DFT results

diamond-cubic germanium, (001) surface plane, H-terminated 15.6 Å slab | PBE+D3(BJ) | electron affinity 3.8 eV
YPtBi (yttrium platinum bismuthide) [No. 216], (110) surface plane, d_slab = 9.5 Å | DFT (PBE) (remark: doubtful: the k-points may have missed a band edge, or a crossing of bands) | electron affinity 3.6 eV
CdGeN2 (cadmium germanium nitride), (11-20) film, ca. 8 Å thick, in the ordered crystal's own setting, outermost Cd sites occupied by Hg | DFT (PBEsol) | electron affinity 5.1 eV
BaSrTiSnO6 [No. 82], (100) surface plane, d_slab = 11.3 Å | DFT (PBEsol) | electron affinity 3.6 eV
InGaZnO4 (IGZO) [No. 160], (11-20) surface plane, d_slab = 8.4 Å | HSE06+D3(BJ)-ATM | electron affinity 4.2 eV
MoSeTe [No. 186], sheet, 1 layer thick | HSEsol (remark: doubtful) | electron affinity 4.1 eV
Mg2Cd2HgTeSe4 [No. 5], (100) surface plane, d_slab = 19.4 Å | DFT (PBEsol) (remark: doubtful: the cells may differ in a second way, such as a distortion that only some of them made, so their differences needn't come from the stated change) | electron affinity 4.8 eV
ordered Mg0.75Zn0.25O, (100) film, approximately 8 Å thick, with Sn on the outermost Mg sites | HSE06@PBE | electron affinity 2.9 eV
GeSi2N4 [No. 11], (010) surface plane, d_slab = 4.4 Å | DFT (PBEsol) | electron affinity 5.3 eV
ordered Sr0.5Ca0.5F2 [No. 123], (101) surface plane, d_slab = 6.5 Å | DFT (PBEsol) | electron affinity 1.3 eV
ordered Hg0.5Zn0.5Se [No. 156], (11-20) surface plane, d_slab = 6.2 Å | hybrid DFT (HSE06) | electron affinity 3.9 eV
GaAl2As3 [No. 119], (100) surface plane, d_slab = 4.1 Å | DFT (PBE) | electron affinity 3.7 eV
chalcopyrite MgSnAs2, (110) surface plane, d_slab = 4.3 Å | HSE06@PBE | electron affinity 3.9 eV
Y2Se3 (yttrium sesquiselenide), neutral vacant Se site (6-fold site) in a sheet, periodic cell with 35 atoms | DFT (PBE) | electron affinity 4.5 eV
ordered LiCl0.5I0.5 [No. 166], (11-20) surface plane, d_slab = 8.0 Å | DFT (PBE) | electron affinity 2.1 eV
B2PSb [No. 156], (11-20) surface plane, d_slab = 3.5 Å | revPBE | electron affinity 4.2 eV
beta-BaCu2S2, (100) surface plane, d_slab = 7.7 Å | rSCAN | electron affinity 3.2 eV
TiO2 (titania) [No. 154], (10-11) surface plane, d_slab = 3.9 Å | vdW-DF-cx | electron affinity 4.8 eV; vs measured: TiO2 (rutile, P42/mnm): electron affinity 4 eV (single crystal, derived from Au barrier height, assuming effective mass 9 m0, Au Schottky barrier)
wurtzite aluminum antimonide, (11-20) surface plane, d_slab = 8.7 Å | DFT (r2SCAN) | electron affinity 3.7 eV; vs measured: AlSb (zincblende, F-43m): electron affinity 3.65 eV
γ-indium(III) sulfide, sheet, 1 layer thick | vdW-DF-cx | electron affinity 5.9 eV
Sn2SeSO8, sheet | PBE0@PBE (remark: doubtful) | electron affinity 3.2 eV
γ-InSe [R3m], sheet, 1 layer | PBE+D3(BJ) | electron affinity 4.4 eV; vs measured: InSe (layered, R3m): electron affinity 4.45 eV (few layers)
Cu2InAlO4 [No. 12], (010) surface plane, d_slab = 4.6 Å | DFT (PBEsol) | electron affinity 4.3 eV
ordered Zr0.5Ti0.5O2 [No. 51], (100) surface plane, d_slab = 3.9 Å | DFT (PBEsol) | electron affinity 4.2 eV